First-principles data

SCAN run on BaCI in P3̄m1 finished: average volume per atom = 37 Å³/atom
r²SCAN+rVV10 run on AlCrO3(PO4) in P21/c, no spin finished: average volume per atom = 13 Å³/atom
r²SCAN run on IrCu₂O₅ in Pnna finished: average volume per atom = 10 Å³/atom
HSE run on Li4Mg4Zn4Ta7VN20 in P1 finished: average volume per atom = 13 Å³/atom
r²SCAN+rVV10 run on TeO₃ in Cmcm finished: average volume per atom = 13 Å³/atom [experiment: TeO3 (R-3c): volume 11.27 Å³/atom (diffraction)]
r²SCAN+U run on Nb₆Ti₂O₁₁ in C2/m finished: average volume per atom = 12 Å³/atom
r²SCAN run on ScGe₃Te in P3̄m1 finished: average volume per atom = 26 Å³/atom
r²SCAN+rVV10 run on Mo₂BiO₇ in P2₁/m finished: average volume per atom = 14 Å³/atom
r²SCAN+rVV10 run on AsSe₂ in P2₁ finished: average volume per atom = 26 Å³/atom
r²SCAN run on Ga2O3 in I4/m, no spin finished: average volume per atom = 11 Å³/atom [experiment: Ga2O3 (C2/m): volume 10.44 Å³/atom (273 K, diffraction)]
r²SCAN run on Tl5Y3S12 in C2 finished: average volume per atom = 27 Å³/atom
vdW-DF3-opt2 run on SnSe in I4/m finished: average volume per atom = 32 Å³/atom [experiment: SnSe (Fm-3m): volume 27.27 Å³/atom (diffraction)]
r²SCAN run on Ni₉WTa₂ in I4/mmm finished: average volume per atom = 12 Å³/atom
r²SCAN run on Co₂Mn₉Ho₃B₄ in P6/mmm finished: average volume per atom = 13 Å³/atom
r²SCAN run on Ca₄C₃ in C2/m finished: average volume per atom = 22 Å³/atom
r²SCAN run on SnPtPr in F4̄3m finished: average volume per atom = 26 Å³/atom
r²SCAN run on TiIr2O6 in P21/c finished: average volume per atom = 11 Å³/atom
r²SCAN+U run on Mo₂CaO₄ in Fd3̄m finished: average volume per atom = 14 Å³/atom
r²SCAN run on Mg₃P₂O₈ in Cmce finished: average volume per atom = 10 Å³/atom [experiment: Mg3P2O8 (P21/c): volume 12.24 Å³/atom (296 K, diffraction)]
r²SCAN run on GaW in C2/m finished: average volume per atom = 17 Å³/atom
r²SCAN run on Hf₂ZnCaN₄ in P2/m finished: average volume per atom = 13 Å³/atom
r²SCAN run on Hf₂MgO₅ in Cmcm finished: average volume per atom = 13 Å³/atom
r²SCAN run on PdSi₃ in P2₁/m finished: average volume per atom = 18 Å³/atom
r²SCAN run on Pt2Ge3 in P21/c, no spin finished: average volume per atom = 18 Å³/atom
r²SCAN+rVV10 run on Bi₅Sn₃Tb in P3m1 finished: average volume per atom = 32 Å³/atom
r²SCAN+rVV10 run on NbAl₂O₅ in P2₁/c finished: average volume per atom = 10 Å³/atom
r²SCAN run on Fe₃BaRbO₆ in C222₁ finished: average volume per atom = 18 Å³/atom
HSE run on Ti₃PtO₈ in Pmmm finished: average volume per atom = 10 Å³/atom
r²SCAN+U+rVV10 run on FeBi₂O₅ in P1 finished: average volume per atom = 13 Å³/atom
r²SCAN+U run on V₂AlO₄ in Imma finished: average volume per atom = 10 Å³/atom [experiment: V2AlO4 (Fd-3m): volume 9.82 Å³/atom (diffraction)]
r²SCAN+rVV10 run on BiW in P6₃/m finished: average volume per atom = 26 Å³/atom
r²SCAN run on GaMn₂Li in Fm3̄m finished: average volume per atom = 14 Å³/atom